Compound, Symmetry, measured, Theory, Remark, Result
Ca₂ScPd₃, "P4/mmm, #123", -, r²SCAN, -, ρλ along the worst axis 14.1 ×10⁻¹⁶ Ω m²
TaNb₂Au₂, "I4/mmm, #139", -, r²SCAN, -, average interband ε₂ between 800 and 2500 nm 35
Ti₄Cu₃Zn₂, "C2/m, #12", -, r²SCAN, -, volume per atom 14.4 Å3/atom
LaMgPt₄, "F4̄3m, #216", -, r²SCAN, -, volume-normalized absorption cross section of a small nanosphere in water (400–700 nm) 16 μm²/μm³; volume-normalized absorption cross section of a small nanosphere in water (700–1350 nm) 5.1 μm²/μm³
Zn₂VO₄, "Imma, #74", -, r²SCAN+U, -, maximum sphere-projected spin moment 0.80 μB; energy difference E_non-AM − E_AM between the most stable non-altermagnetic and altermagnetic orders -0.7 meV per magnetic atom
Zr₆C₂NS₃, "C2/m, #12", -, r²SCAN, "metallic, and in good metals electrons carry most of the heat", ratio of bulk to shear moduli (K/G) 1.78; longitudinal wave velocity 6.89 km s⁻¹; shear-wave speed c_s 3.90 km s⁻¹; v_m 4.34 km s⁻¹; θ_Debye 519 K; minimum phonon thermal conductivity 1.3 W/m·K
MnFe₅Ni₆, "Cmmm, #65", -, r²SCAN, -, main component V_zz of the EFG tensor at Mn 0.25 ×10²¹ V/m²; manganese electric field gradient (EFG) asymmetry parameter 0.84; magnitude of the Mn quadrupole coupling constant 2.03 MHz; highest ν_NQR(Mn) 0.550 MHz
Sc₆NiAg₂, "Amm2, #38", -, r²SCAN, -, bare plasma frequency ω_pl 1.96 eV; root mean square (RMS) electron velocity on the Fermi surface 1.76 ×10⁵ m/s; interconnect figure of merit ρλ 25.4 ×10⁻¹⁶ Ω m²; lowest Drude plasma frequency 1.70 eV; Drude plasma energy (maximum over directions) 2.36 eV; figure of merit ρλ along the optimal transport axis 20.0 ×10⁻¹⁶ Ω m²
C₁₃H₁₂N₂O₅, "P1̄, #2", -, r²SCAN+rVV10, -, splitting of the top two valence bands 0.26 eV
Pd₃Se₈, "R3̄, #148", -, r²SCAN, -, electronic density of states at the Fermi level N(E_F) 0.58 per eV per atom
CsKAgP, "P2₁/m, #11", -, r²SCAN + SOC, -, spin splitting of the valence band 0.00 meV; valence-band spin-splitting strength α_v 0.00 eV Å; conduction-band spin splitting Δ_c 0.00 meV; spin-splitting strength α in the conduction band 0.00 eV Å
Ba2Ca6Ir, Fm-3m, -, r²SCAN, -, electronic density of states at the Fermi level N(E_F) 0.77 per eV per atom
tetragonal LaBiOS₂, -, "band gap = 1.0 eV (tetragonal layered, CeOBiS2 type, powder, diffuse reflectance)", HSE06, -, calculated bandgap 1.24 eV
LaBi₃Se₆, "P2₁/m, #11", -, r²SCAN+rVV10, -, Bi–Se nearest-neighbor distance 2.77 Å; La–Se nearest-neighbor distance 3.04 Å
KNi₂(SeO₄)₂(OH)·H₂O, "Cm, #8", -, r²SCAN+U shifted to the HSE06 gap, -, direct absorption edge (α = 1 μm⁻¹) 5.21 eV; calculated absorption onset energy minus bandgap 0.52 eV; direct absorption edge (α = 10 μm⁻¹) 6.19 eV; direct contribution to the absorption coefficient at 589 nm 0.00 per μm; theoretical maximum power conversion efficiency of a 0.5 μm thick solar cell from direct absorption 0.0 %
CeCo2As2, I4/mmm, -, r²SCAN, -, mean Bader charge on cerium atoms 1.51 e; mean Bader charge on cobalt atoms -0.01 e; mean Bader charge on arsenic atoms -0.75 e
Mg3Rh3Ge, R-3m, -, r²SCAN, -, main component V_zz of the EFG tensor at Ge 7.38 ×10²¹ V/m²; germanium electric field gradient (EFG) asymmetry parameter 0.00; magnitude of the Ge quadrupole coupling constant 35.0 MHz; highest ν_NQR(Ge) 5.83 MHz
BiNiSe, "P2₁3, #198", -, r²SCAN, -, single-crystal elastic constant C11 160 GPa; single-crystal elastic constant C12 55.1 GPa; single-crystal elastic constant C44 42.3 GPa
GdRu2B2, Fddd, -, r²SCAN, -, electronic density of states at the Fermi level N(E_F) 0.31 per eV per atom
Ag₂GaS₃, "Cc, #9", -, r²SCAN, -, Ag 4d partial density of states at the Fermi level per eV per Ag atom 0.52; Ga 4s partial density of states at the Fermi level per eV per Ga atom 0.007; Ga 4p partial density of states at the Fermi level per eV per Ga atom 0.038; S 3p partial density of states at the Fermi level per eV per S atom 0.84
Rb₄AgAuBi₂, "C2/m, #12", -, r²SCAN+rVV10 shifted to the HSE06 gap, -, refractive index n_b at 589 nm 3.58; refractive index at 589 nm at 24° to the c axis 4.19; real part of the refractive index at 589 nm with the electric field 24° off the a axis 5.09
YbIr, "Pm3̄m, #221", -, r²SCAN, -, Yb spin moment magnitude (with SOC) 0.43 μB; total m_s (with SOC) 0.48 μB per formula unit
C₈H₁₈Cl₂N₂PtS₂, "P1̄, #2", -, r²SCAN+rVV10, -, average QTAIM atomic volume of N 13.2 Å³; average QTAIM atomic volume of H 6.1 Å³; average QTAIM atomic volume of Pt 19.9 Å³; average QTAIM atomic volume of C 9.4 Å³; average QTAIM atomic volume of S 25.7 Å³; average QTAIM atomic volume of Cl 30.5 Å³
phosgenite (Pb₂(CO₃)Cl₂), -, -, r²SCAN, -, incompressibility 46 GPa